First-principles data

formula; symmetry; theory; remark; result; experiment
Br6Li2Tc; C2/m; r²SCAN+rVV10; -; "largest atomic moment 2.18 μB; magnetisation 0.00 T; lead of parallel spins over the best other order -10 meV per magnetic atom"; -
O4TcY2; Cmce; r²SCAN+rVV10; -; "largest atomic moment 1.52 μB; magnetisation 0.00 T; lead of parallel spins over the best other order -298 meV per magnetic atom"; -
AgBiNi2O5; Pmc2_1; r2SCAN meta-GGA; -; "largest atomic moment 1.08 μB; magnetisation 0.28 T; size of the spin polarisation at Fermi level 25 %; lead of parallel spins over the best other order 9.7 meV per magnetic atom"; -
LiMn2N2; P6_3/mmc; r2SCAN meta-GGA; -; "largest atomic moment 2.94 μB; magnetisation 0.00 T; size of the spin polarisation at Fermi level 0.0 %; lead of parallel spins over the best other order -420.5 meV per magnetic atom"; -
Cl6Na3V; P2_1/c; r2SCAN meta-GGA; -; "largest atomic moment 1.74 μB; magnetisation 0.00 T; lead of parallel spins over the best other order -3 meV per magnetic atom"; -
cupric chromite; I4_1/amd; r²SCAN+U; -; "largest atomic moment 2.40 μB; magnetisation 0.82 T; lead of parallel spins over the best other order 17 meV per magnetic atom"; ordered moment = 2.61 μB (for Cr, the total of its ferrimagnetic and antiferromagnetic components, at 2 K, by neutron diffraction, on a powder), saturation moment per atom = 0.071 μB (tetragonally distorted normal spinel, approximate value)
NiRuAsO6; P312; r²SCAN+U; -; "largest atomic moment 1.72 μB; magnetisation 0.00 T; lead of parallel spins over the best other order -58 meV per magnetic atom"; -
Ag2Mn3O8; C2; r²SCAN+U; -; "largest atomic moment 2.65 μB; magnetisation 0.55 T; lead of parallel spins over the best other order 3 meV per magnetic atom"; -
CeCo9Si4; I4/mcm; r2SCAN meta-GGA; the magnetic order is undecided; "largest atomic moment 1.71 μB; magnetisation 0.75 T; size of the spin polarisation at Fermi level 52 %"; -
Al8Mn4Th; I4/mmm; r2SCAN meta-GGA; -; "largest atomic moment 2.93 μB; magnetisation 0.00 T; size of the spin polarisation at Fermi level 0.0 %; lead of parallel spins over the best other order -8 meV per magnetic atom"; -
F6FeSc; Fm-3m; r2SCAN meta-GGA; -; "largest atomic moment 4.06 μB; magnetisation 0.00 T; lead of parallel spins over the best other order -4 meV per magnetic atom"; -
potassium manganate(V); I-42m; r²SCAN+U; -; "largest atomic moment 1.57 μB; magnetisation 0.00 T; lead of parallel spins over the best other order -1 meV per magnetic atom"; -